We ran SevenNet-l3i5 (machine-learned potential) on open-framework Si (Si24) in Cmcm (+1.6% uniaxial strain along [010], other dimensions held) (remark: without LO-TO splitting) and found that its highest optical phonon frequency at Γ is 421 cm^-1. In the lab, unstrained Si (diamond, Fd-3m) shows a highest zone-centre phonon of 520.2 cm⁻¹ (single crystal, 298 K, Raman scattering).
We ran GGA-PBEsol on Rb2SeCl4IBr in I4mm (-1.2% biaxial strain in the (110) plane) (remark: without LO-TO splitting) and found that its highest optical phonon frequency at Γ is 267 cm^-1.
When TaCr2 in Fd-3m (+1% uniaxial strain along [111]) is calculated with GGA-PBEsol (remark: without LO-TO splitting), the highest optical phonon frequency at Γ is 419 cm^-1.
When tetragonal CaTiN2 (calcium titanium nitride) in No. 122 (on the lattice of CaSnN2) is calculated with r²SCAN (remark: without LO-TO splitting), the highest optical phonon frequency at Γ is 752 cm^-1.
When trigonal Ca2NH in No. 164 is calculated with PET-MAD-S 1.6 (machine-learned potential) (remark: without LO-TO splitting), the highest optical phonon frequency at Γ is 756 cm^-1.
When CuIn2AsSe2 in I-4m2 (-3% biaxial strain in the (001) plane) is calculated with GGA-PBEsol (remark: without LO-TO splitting), the highest optical phonon frequency at Γ is 231 cm^-1.
When BiTeF in P3m1 (+1.6% uniaxial strain along [11-20]) is calculated with LDA (remark: doubtful: it relaxed to a cell whose proportions differ from the given one's by over 8%; without LO-TO splitting), the highest optical phonon frequency at Γ is 191 cm^-1.
When α-Ge (at 1 GPa) is calculated with r²SCAN (remark: without LO-TO splitting), the highest optical phonon frequency at Γ is 300 cm^-1. Experimentally, Ge (Fd-3m) has a highest zone-centre phonon of 300 cm⁻¹ (at room temperature, by Raman spectroscopy, on intrinsic Ge).